First-principles data

Ta2Nb2CN (space group P3m1), +2% biaxial strain in the (0001) plane, other dimensions held by PET-MAD-S 1.6 (machine-learned potential) => lowest ω_opt(Γ) (< 0 if imaginary) 44.61 cm⁻¹
MgCdZn3Se5 (space group Imm2) by DFT-PBEsol (remark: without LO-TO splitting) => highest phonon wavenumber at q = 0 (without LO–TO splitting) 325 cm⁻¹
NbZn₃Pt₄ (space group I4/mmm) by DFT-PBEsol => near-Fermi-level density of states (DOS, window half-width ≈ 0.4 eV) 0.639 states/eV per atom, polycrystalline shear modulus in the Voigt-Reuss-Hill approximation 63.03 GPa, VRH Young's modulus 172.1 GPa, highest zone-center phonon frequency of the computed cell 226.3 cm⁻¹, ΔE_mix vs. P4/mmm NbPt and P4/mmm ZnPt 153.9 meV per atom, polycrystalline Poisson's ratio ν (Hill average) 0.365
WMo2Al (space group Ama2) by PET-MAD-S 1.6 (machine-learned potential) => bulk modulus B 200 GPa
AlInTe₂ (space group I222) by LAK (remark: doubtful: it includes the strain energy of another functional's geometry) => formation energy -0.19 eV per atom
NbVFe (space group Imma), +2.4% (010) biaxial strain by BLYP => calculated E_g 0.00 eV
Mg₂C₃ (magnesium sesquicarbide) (space group Pnnm), -1.2% (001) biaxial strain by DFT-PBEsol => static dielectric constant ε_0 10.4
Hg₂Zn₄S₃Se₃ (space group P3m1), +2% axial strain in the [0001] direction by vdW-DF3-opt2 => E(ε) − E(0) 2.293 meV per atom, uniaxial tensile stress (negative in compression) 1.754 GPa
Cd₃ZnS₂Se₂ (space group P3m1) by DFT-HSE06 => calculated minimum vertical band gap 1.778 eV
CrIr₃ (space group Pm-3m), -1.5% (110) biaxial strain by DFT-PBEsol => near-Fermi-level density of states (DOS, window half-width ≈ 0.2 eV) 0.699 states/eV per atom, average Fermi velocity 5.692 10⁵ m/s, spin polarization near the Fermi level 39.15 %, largest single-site spin moment (m_max) 1.559 Bohr magnetons, E(ε) − E(0) 15.67 meV per atom, average of the two in-plane principal stresses (tension taken as positive) -12.71 GPa
KGaO2 (space group Pna21), on the lattice of KAlO2 by DFT-r2SCAN => lowest ω_opt(Γ) (< 0 if imaginary) 49.53 cm⁻¹
Nb3V3Ir2 (space group R32) by DFT-HSE06 => formation energy -0.55 eV per atom
CeSnO₄ (space group P4/mmm), -4.5% (001) biaxial strain by DFT-PBEsol => cell volume per atom 11.4 A^3/atom
Zn2Pb2Bi3As (space group C2) by PET-OMAD-S (machine-learned potential) => formation energy 0.14 eV per atom
NiAs-type titanium monosulfide, -2.4% axial strain in the [1-100] direction by DFT-r2SCAN => strain averaged over the two transverse directions 0.705 %
FrCsPb₂F₆ (space group Fm-3m), -2.4% biaxial strain parallel to (111), zero out-of-plane strain by DFT-PBEsol => lowest ω_opt(Γ) (< 0 if imaginary) -77.14 cm⁻¹
LiInTe₂ (lithium indium telluride) (space group P-3m1), +0.75% axial strain in the [11-20] direction by DFT-HSE06 => strain averaged over the two transverse directions -0.229 %
chalcopyrite CdGeAs2 (space group I-42d), +3% uniaxial strain along [110], other dimensions held by DFT-r2SCAN (remark: without LO-TO splitting) => highest phonon wavenumber at q = 0 (without LO–TO splitting) 254 cm⁻¹ [measured: unstrained CdGeAs2 (I-42d): highest zone-centre phonon 273.7 cm⁻¹ (room-temperature micro-Raman)]
ZrAlB4 (space group Pmma), 2 + 2 superlattice by DFT-PBEsol => bulk modulus B 224 GPa
SrNb₂O₆ (strontium metaniobate) (space group C2/m) by DFT-r2SCAN => formation energy -3.16 eV per atom
RbKAu₂SeS (space group Amm2), -1% (001) biaxial strain by DFT-r2SCAN => E(ε) − E(0) 0.578 meV per atom, average of the two in-plane principal stresses (tension taken as positive) -0.324 GPa
LaScS₂ (space group P4/mmm) by DFT-HSE06 => formation energy -2.01 eV per atom
BaHN (space group Cmcm) by DFT-r2SCAN => cell length a 5.613 Å, lattice parameter b 6.575 Å, c-axis length 5.922 Å, density 4.629 g/cm³, mean NN distance 1.538 Å, average distance from Ba to its 10 nearest neighbors 2.916 Å
V₅Cu (space group Cmmm) by DFT-HSE06 => near-Fermi-level density of states (DOS, window half-width ≈ 0.2 eV) 0.668 states/eV per atom